Simulation summary

1. antifluorite Na2Se (space group Fm-3m), at 2 GPa: MACE-MPA-0 (machine-learned potential) volume 25 Å³/atom; vs experiment: Na2Se (Fm-3m) at ambient pressure: volume 26.31 Å³/atom (diffraction)
2. hcp hafnium metal (space group P6₃/mmc), pressure: 1.5 GPa: GGA-PBE volume 22 Å³/atom; vs experiment: Hf (P63/mmc) at ambient pressure: volume 22.38 Å³/atom (diffraction)
3. tetragonal Nb-Co-Al compound NbCo₂Al (space group P4/mmm): GGA-PBEsol bulk modulus 210 GPa
4. Ag (space group Fm-3m), at 20 GPa: PBE+D3(BJ) density of states within about 0.2 eV of the Fermi level 0.242 states/eV per atom, mean Fermi velocity 14.84 10⁵ m/s, Drude plasma energy (mean over directions) 9.708 eV, resistivity times mean free path, ρλ (mean over directions) 7.807 10⁻¹⁶ Ω m²; vs experiment: Ag (Fm-3m) at ambient pressure: plasma energy 9.12 eV (Drude model)